DFT results

[vdW-DF2] MoC (Cmcm): calculated band gap Eg = 0.00 eV [lab value: MoC (phase not stated): band gap 0 eV (a metal, no gap)]
[B1WC] PtSO4 (I-4): calculated band gap Eg = 3.17 eV
[PBEsol+DMFT] Hf2VPt (#123): calculated band gap Eg = 0.00 eV
[HISS] Bi4Te4SeS (P2/m): calculated band gap Eg = 0.89 eV
[HSE06] Ti2Ta (Cmcm): calculated band gap Eg = 0.00 eV
[r²SCANh] Ga2PAs (P3m1), -0.5% biaxial strain in the (0001) plane: calculated band gap Eg = 1.86 eV [lab value: unstrained Ga2PAs (alloy, F-43m): band gap 2.0 eV (300 K)]
[HSEsol+SOC] In3AlP2As2 (C2): calculated band gap Eg = 1.46 eV
[TM] Na2TiCrTe4 (#10): calculated band gap Eg = 0.00 eV
[MS-PBEl] Hf3Co2Cu (#123): calculated band gap Eg = 0.00 eV
[HSEsol+SOC] BaSr3Ni4Si4 (#107), under 3 GPa pressure: calculated band gap Eg = 0.00 eV
[HSEsol] In7P5Sb2 (#160): calculated band gap Eg = 0.00 eV
[PBEsol+DMFT] Ca2VO3 (#71), -0.8% uniaxial deformation along [010]: calculated band gap Eg = 3.08 eV